| Formula | Space group | System | Theory | Remark | Result | lab value |
|---|---|---|---|---|---|---|
| orthorhombic CuGeO3 | Pmma | -1.5% uniaxial strain along [010] | TPSSh | not the ground state | calculated band gap 1.90 eV | unstrained CuGeO3 (orthorhombic chain germanate, Pmma): band gap = 3.5 eV (optical absorption) |
| Tl3TeBr | C2/m | - | SevenNet-l3i5 (machine-learned potential) | - | volume 38.7 Å³ per atom | - |
| In2Si2O7 | P2_1/c | - | optB88-vdW | doubtful: it includes the strain energy of another functional's geometry | formation energy -2.47 eV per atom | - |
| In4Al2NSb5 | Pm | - | MACE-MPA-0 (machine-learned potential) | - | shear modulus (Hill average) 18.64 GPa; Young's modulus (Hill average) 49.35 GPa; Poisson's ratio (Hill average) 0.324; longitudinal speed of sound in a polycrystal 3.689 km/s; transverse speed of sound in a polycrystal 1.883 km/s; elastic Debye temperature 202.4 K | - |
| PdNiAuIn | Pmmm | - | WC | - | density of states within about 0.2 eV of the Fermi level 0.280 states/eV per atom | - |
| Lu2HfO5 | C2/c | on the lattice of Lu2TiO5 | DFT-r2SCAN | without LO-TO splitting | highest zone-center phonon frequency 803 cm⁻¹ | - |
| L12 Pt3Ga | - | - | DFT-HSE06 | - | density of states within about 0.2 eV of the Fermi level 0.543 states/eV per atom; mean Fermi velocity 4.206 10⁵ m/s | - |
| TiPdCu2 | Pmmn | on the lattice of TiPdAu2 | DFT-HSE06 | - | density of states within about 0.2 eV of the Fermi level 0.537 states/eV per atom | - |
| HfPdCuIn | F-43m | - | HSE03 | - | calculated band gap 0.00 eV | - |
| CaNi2Ga | R-3m | - | MS1 | - | formation energy -0.36 eV per atom | - |
| TaNi2 | Fd-3m | - | OFR2 | - | formation energy -0.24 eV per atom | - |
| 4H-SiC | - | - | MN15-L | - | calculated band gap 2.55 eV | band gap = 3.27 eV (4-layer polytype, optical) |
| ScPdCdZn | F-43m | - | LAK | - | formation energy -0.37 eV per atom | - |
| Re2MoS4Se2 | P-6m2 | - | HSEsol | - | largest spin moment on one atom 0.489 μB | - |
| zinc-blende GaAs | F-43m | - | DFT (LDA) | - | calculated smallest direct gap 0.451 eV | band gap = 1.42 eV (sphalerite, 298 K) |
| WMoS3Se | P3m1 | +3.6% uniaxial strain along [0001] | PET-MAD-S 1.6+D3(BJ) (machine-learned potential) | without LO-TO splitting | highest zone-center phonon frequency 433 cm⁻¹ | - |